DFT results

Q: What does optPBE-vdW give for AlGa2As3 (Cmc2_1)?
A: The energy of formation is -0.4 eV/atom.

Task: estimate the PBEsol result for Ca3STe2 (P-3m1).
Answer: energy of formation -1.8 eV/atom

Task: estimate the PBEsol result for Al2AgPdTi2 (P-6m2).
Answer: energy of formation -0.4 eV/atom

Q: What does r2SCAN+rVV10 give for NiPtGeSi (Pmc2_1)?
A: The energy of formation is -0.5 eV/atom.

Task: estimate the PBEsol+D3 result for Cs2CaMgI2Br4 (I4/mmm) (remark: doubtful: it includes the strain energy of another functional's geometry).
Answer: energy of formation -2.2 eV/atom

Q: What does PET-MAD-S 1.6 (machine-learned potential) give for RuTa2Ti (I4/mmm)?
A: The energy of formation is -0.3 eV/atom.

Task: estimate the SevenNet-0 (machine-learned potential) result for W3Ta2C5 (P-6m2).
Answer: energy of formation -0.1 eV/atom

Task: estimate the OFR2 result for NiSi (nickel monosilicide) (P4/nmm).
Answer: energy of formation -0.4 eV/atom
When NiSi (Pnma) is measured, the formation enthalpy is -20.6 kcal/mol (298 K).

Q: What does OFR2 give for Heusler InNi2Ti?
A: The energy of formation is -0.4 eV/atom.
Experiment gives it a formation enthalpy of -114 kJ/mol (by high-temperature direct reaction calorimetry).

Q: What does MACE-MPA-0 (machine-learned potential) give for VHg2 (I4/mmm)?
A: The energy of formation is 0.4 eV/atom.

Task: estimate the SCAN result for NiMg5 (P4/mmm).
Answer: energy of formation 0.0 eV/atom

Q: What does HSE06 give for Au2ZnCaBa (I-4m2) (remark: doubtful: it includes the strain energy of another functional's geometry)?
A: The energy of formation is -0.5 eV/atom.

Q: What does r²SCAN give for AlZr2Sc (P4/mmm)?
A: The energy of formation is -0.3 eV/atom.

Q: What does AM05 give for CuCsS (Cmcm)?
A: The energy of formation is -0.7 eV/atom.

Task: estimate the PBEsol result for SnAu2Ti (P4/mmm).
Answer: energy of formation -0.3 eV/atom

Task: estimate the r2SCAN+rVV10 result for SrSnO3 (strontium tin oxide) (C2/m).
Answer: energy of formation -2.4 eV/atom